CaZn2N2 in P-3m1, #164, at the r²SCAN equilibrium geometry; B3LYP; computed band-gap energy 2.33 eV; vs lab value: band gap 1.9 eV (crystalline CaZn2N2, powder, 300 K, optical absorption)
galena (PbS) in Fm-3m, #225; r2SCAN+rVV10; TO phonon frequency at Γ 60.9 cm⁻¹; vs lab value: zone-centre TO phonon 67 cm⁻¹ (NaCl type, 77 K)